Calculated properties

Zr2CuP2 (zirconium copper phosphide) in P63/mmc
functional: hybrid DFT (HSE06)
computed bandgap energy: 0.0 eV

SrFeCoP2 in I-4m2
functional: hybrid DFT (HSE06)
computed bandgap energy: 0.0 eV

bct elemental tin in I4/mmm
functional: DFT (r2SCAN)
computed bandgap energy: 0.0 eV
experiment: Sn (α, Fd-3m): band gap 0.0 eV (300 K)

BAl2PSb2 in Imm2
functional: hybrid DFT (HSE06)
computed bandgap energy: 0.0 eV

rock-salt GaTe in Fm-3m
functional: MN15-L
computed bandgap energy: 0.0 eV
experiment: GaTe (monoclinic layered, C2/m): band gap 1.66 eV (photoluminescence)

Cs2KCu3AsP in R3m
functional: hybrid DFT (HSE06)
computed bandgap energy: 2.1 eV

SrAgIn2Sn in I4mm
functional: TASK
computed bandgap energy: 0.0 eV

SrCaVO3 (strontium calcium vanadium oxide) in P2/m, m/n superlattice, m = 1, n = 1
functional: DFT-PBEsol
remark: not the ground state
computed bandgap energy: 0.0 eV

L1₁-ordered PtCu
functional: WC
computed bandgap energy: 0.0 eV

SnAsSe3, ultrathin sheet, bilayer, one layer rotated by 180°, Se over deeper-lying Se
functional: DFT (LDA)
computed bandgap energy: 0.0 eV

VMoNi4 in Pmmn, 2 + 2 superlattice
functional: DFT-PBEsol
computed bandgap energy: 0.0 eV

RuIrNi4Al2C in P4mm, m/n superlattice, m = 1, n = 1
functional: hybrid DFT (HSE06)
computed bandgap energy: 0.0 eV

germanium disulphide in I-42d
functional: evGW0@r2SCAN
computed bandgap energy: 4.4 eV
experiment: GeS2 (amorphous): optical gap 3.15 eV

ordered HgSe0.25Te0.75 in P3m1
functional: MN12-SX
computed bandgap energy: 0.0 eV

BSe, sheet, two layers, parallel, Se over Se
functional: HSE06+D3
computed bandgap energy: 3.4 eV

ordered BaAg2ZnSi0.5Ge0.5 in Pmn21, m/n superlattice, m = 2, n = 2
functional: hybrid DFT (HSE06)
computed bandgap energy: 0.0 eV

Mo3Rh intermetallic in Pm-3n
functional: hybrid DFT (HSE06)
computed bandgap energy: 0.0 eV

rock-salt zinc monoxide
functional: PBEsol+D3(BJ)
computed bandgap energy: 1.0 eV
experiment: ZnO (P63mc): band gap 3.3 eV (298 K)

ordered In2Se0.5S0.5 in R-3m, m/n superlattice, m = 2, n = 2
functional: HISS
computed bandgap energy: 0.0 eV

K2AlRhSeS3 in Cm, m/n superlattice, m = 1, n = 1
functional: PBEsol+DMFT
computed bandgap energy: 1.5 eV

ordered Ag2SiTe0.5S0.5Se2 in Cm, m/n superlattice, m = 1, n = 1
functional: hybrid DFT (HSE06)
computed bandgap energy: 1.8 eV

NbMoAs4 (niobium molybdenum arsenide) in P2/m, m/n superlattice, m = 1, n = 1
functional: hybrid DFT (HSE06)
computed bandgap energy: 0.0 eV

MoPt2-type WPt2
functional: DFT (LDA)
computed bandgap energy: 0.0 eV

Co3Ni3Pt2 intermetallic in Pmmm, m/n superlattice, m = 1, n = 1
functional: DFT (LDA)
computed bandgap energy: 0.0 eV